Calculated properties

Calculations on a two-dimensional structure of skippenite (Bi₂Se₂Te) (2 layers) with r²SCAN+D3(BJ) yield a calculated lowest direct bandgap of 1.098 eV. Measurements on bulk Bi2Se2Te (alloy, R-3m) find a band gap of 0.25 eV (ARPES at 10-80 K).
With HSE03, we obtain for the (101) surface of Mg4SiGe [P4/mmm] (10.9 Å film) a calculated lowest direct bandgap of 0.786 eV.